First-principles data

1. monoclinic CrNa2F4 in P2_1/c: DFT-HSE06 a-axis lattice constant 3.383 Å, cell length b 9.515 Å, lattice constant c 5.681 Å, volumetric mass density 3.165 g/cc, mean nearest-neighbor separation 2.068 Å, ∠(a, c) of the conventional cell 93.61 degrees [expt.: a = 3.348 Å (single crystal, single-crystal X-ray diffraction, on the paper's own axes)]
2. orthorhombic Ga2In3P2As3 in Imm2: DFT-r2SCAN a-axis lattice constant 4.121 Å, cell length b 4.131 Å, lattice constant c 29.41 Å
3. orthorhombic GaSc6YN8 in Pmm2, As-on-N substitution (site 4 of 8), 1 in 16: DFT-HSE06 substitution energy E_sub 4.6 eV
4. matlockite-type BaFCl, neutral vacancy on the F sublattice, 24-atom cell: DFT (LDA) (remark: doubtful: a missing or small moment may come from starting with too little spin, or none) cell spin magnetic moment 0.000 μB, max. atomic spin moment ms 0.000 μB
5. monoclinic TiK2Br4I2(001) slab in C2/m, 6.2 Å film: DFT-PBEsol calculated electronic band gap 1.2 eV
6. GaBP2 in P3m1, Zn substituting for B (site 2 of 2), 1 in 8: PBEsol+D3(BJ) (remark: doubtful: it includes the strain energy of another functional's geometry) substitution energy E_sub 0.0 eV
7. Ir8In in I4/mmm, Co substituting for Ir (next to 2 In and 10 Ir), 1 in 24: DFT-r2SCAN substitution energy E_sub -0.1 eV
8. trigonal Au2V4CN in P-3m1: DFT-PBEsol calculated electronic band gap 0.0 eV
9. H4NCl in P-43m: DFT-PBEsol bulk modulus 28 GPa [expt.: H4NCl (solid, Pm-3m): bulk modulus = 17.8 GPa (293 K, cubic, from single-crystal elastic constants)]
10. CaIrSn in P31m, neutral Ir vacancy (next to 6 Ca and 3 Sn), 27-atom cell, from the pure elements: DFT-PBEsol formation energy 0.3 eV
11. orthorhombic Ni4ZrTi2Si4 in Immm: DFT-HSE06 Debye temperature (elastic) 613.8 K
12. Zr6RuIn in R-3, neutral In vacancy, 32-atom cell, from the pure elements: PET-OMat-S (machine-learned potential) formation energy 3.1 eV